DFT results

r2SCAN-L gives Hg3Tl2S4 (C2/c) a volume of 27.5 Å³/atom. Experiment gives it a volume of 25.07 Å³/atom (293 K, diffraction).

MS2 predicts that In2La2BaSe7 (Pbam) has a volume of 27.6 Å³/atom.